| formula | space group | system | method | remark | result | measured |
|---|---|---|---|---|---|---|
| Ti-Pt compound TiPt₃ | I4/mmm, tetragonal | at the lattice parameters of TiAl₃ | rMS-RPBEl | - | density of states within about 0.2 eV of the Fermi level 0.642 states/eV per atom; mean Fermi velocity 3.460 10⁵ m/s | - |
| Sr2ScSbO6 | C2/m | - | GW (G0W0 from HSE06) | - | theoretical smallest direct gap 6.832 eV | - |
| ordered GeS₀.₅Se₁.₅ | P1̄, triclinic | - | r2SCAN+SOC | - | density of states within about 0.4 eV of the Fermi level 0.284 states/eV per atom | - |
| scandium cobalt iridium boride (ScCoIr₂B₂) | Cccm, orthorhombic | biaxial ε_∥ = -1%, (010) plane | GGA-PBEsol | - | volume 11.7 Å³/atom | - |
| TiAu2Zn | P4/mmm | - | GGA-PBEsol | - | bulk modulus 151 GPa | - |
| zirconium carbide (Zr₃C₂) | P3̄m1, trigonal | - | rev-vdW-DF2 | without LO-TO splitting | highest zone-center phonon 565 cm-1 | - |
| ZnCdInPN4 | Pc | - | GGA-PBEsol | - | bulk modulus 164 GPa | - |
| W-Ru-Ir-Rh compound WRuIrRh | Pmmm, orthorhombic | - | SevenNet-0 (machine-learned potential) | - | lowest optical phonon at the zone centre (negative if imaginary) 43.23 cm⁻¹ | - |
| Mg3HgO4 | Pmmm | - | GGA-PBEsol | - | lowest optical phonon at the zone centre (negative if imaginary) -77.05 cm⁻¹ | - |
| K2HfCl2I4 | C2/m | - | MVS | doubtful | electron effective mass 1.27 m_e | - |
| ordered Sn₀.₆Si₀.₂Ge₀.₂ | R3m, rhombohedral | - | PET-OMAD-S (machine-learned potential) | - | volume 29.0 Å³/atom | - |
| cobalt gallium germanide (Co₂Ga₂Ge) | P3̄m1, trigonal | - | PBEsol+DMFT | - | largest lasting moment of a d shell in the paramagnet 0.148 μB; largest instantaneous moment of a d shell 1.363 μB; mass enhancement of the quasiparticles 1.339 | - |
| Zr₂N₂Se | P6₃/mmc, hexagonal | at p = 12 GPa | HISS | - | theoretical band gap 1.56 eV | - |
| CsK₄CuO₂Se | P4/mmm, tetragonal | -0.75% uniaxial strain parallel to [001] | r²SCAN | - | lattice constant a 5.313 Å; lattice constant c 9.243 Å; density 2.951 g/cm³; mean distance to the nearest neighbour 2.503 Å; shortest distance from Cs to its first shell of neighbours 2.845 Å; longest distance from Cs to its first shell of neighbours 2.845 Å | - |
| ordered GaP₀.₂As₀.₈ | I4̄m2, tetragonal | biaxial ε_∥ = -0.8%, (001) plane | GGA-PBEsol | without LO-TO splitting | highest zone-center phonon 354 cm-1 | - |
| zirconium tin sulfide (ZrSnS₄) | P2/m, monoclinic | - | HSE06+D3(BJ) | without LO-TO splitting | highest zone-center phonon 353 cm-1 | - |
| hafnium niobium phosphide (HfNb₃P₂) | I4mm, tetragonal | - | PET-OMAD-S (machine-learned potential) | without LO-TO splitting | highest zone-center phonon 368 cm-1 | - |
| YBiO₂F₂ | P4̄m2, tetragonal | - | r²SCAN | - | volume 14.1 Å³/atom | - |
| ZnSnSb2 | I-42d | - | r²SCAN | - | lattice constant a 6.311 Å; lattice constant c 12.67 Å; density 5.628 g/cm³; mean distance to the nearest neighbour 2.692 Å; shortest distance from Sn to its first shell of neighbours 2.834 Å; longest distance from Sn to its first shell of neighbours 2.834 Å | a = 6.273, c = 12.546 Å (chalcopyrite, 298 K), density 5.752 g/cm³ (chalcopyrite, X-ray) |
| Ir-In compound IrIn₆ | P4/mmm, tetragonal | biaxial ε_∥ = +1.5%, (110) plane | r²SCAN | without LO-TO splitting | highest zone-center phonon 160 cm-1 | - |
| NbZr3CN3 | Pmm2 | - | MS1 | - | volume 11.9 Å³/atom | - |
| antiperovskite Sc₃InN | - | -2.4% uniaxial strain parallel to [110] | PET-OMat-S (machine-learned potential) | - | lowest optical phonon at the zone centre (negative if imaginary) 143.6 cm⁻¹ | - |
| Pt-Pd compound Pt₃Pd | Pm3̄m, cubic | - | optB86b-vdW | - | density of states within about 0.2 eV of the Fermi level 1.865 states/eV per atom | - |
| Ca-Zn-Ga compound CaZnGa₂ | R3̄m, rhombohedral | - | AM05 | - | formation energy -0.31 eV/atom | - |
| Al-Co compound Al₂Co | P4/mmm, tetragonal | - | PET-OMat-S (machine-learned potential) | - | bulk modulus 120 GPa | - |
| CaCoCu2O4 | P4/mmm | - | PBEsol+SOC | - | density of states within about 0.2 eV of the Fermi level 0.712 states/eV per atom; largest spin moment on one atom 1.249 μB; largest orbital moment on one atom, in size 0.122 μB | - |
| strontium rhodium arsenide (SrRh₂As₂) | P3₂21, trigonal | - | PET-MAD-S 1.6 (machine-learned potential) | without LO-TO splitting | highest zone-center phonon 315 cm-1 | - |
| nickel germanide (NiGe) | P2₁3, cubic | - | r²SCAN | - | density of states within about 0.2 eV of the Fermi level 0.382 states/eV per atom | - |
| scheelite CaWO₄ | - | - | OFR2 | - | volume 12.8 Å³/atom | volume 13.03 Å³/atom (diffraction) |
| Ir-Ni compound Ir₅Ni | P4/mmm, tetragonal | - | r²SCAN | - | lattice constant a 2.709 Å; lattice constant c 11.12 Å; density 20.74 g/cm³; mean distance to the nearest neighbour 2.641 Å; mean distance from Ni to its 12 nearest neighbours 2.623 Å | - |
| Ti₂CN | Pnnm, orthorhombic | at the lattice parameters of Zr₂CN | LDA | - | density of states within about 0.2 eV of the Fermi level 0.426 states/eV per atom | - |
| Al₄PAsSb₂ | R3m, rhombohedral | - | r²SCAN | - | lowest optical phonon at the zone centre (negative if imaginary) 47.38 cm⁻¹ | - |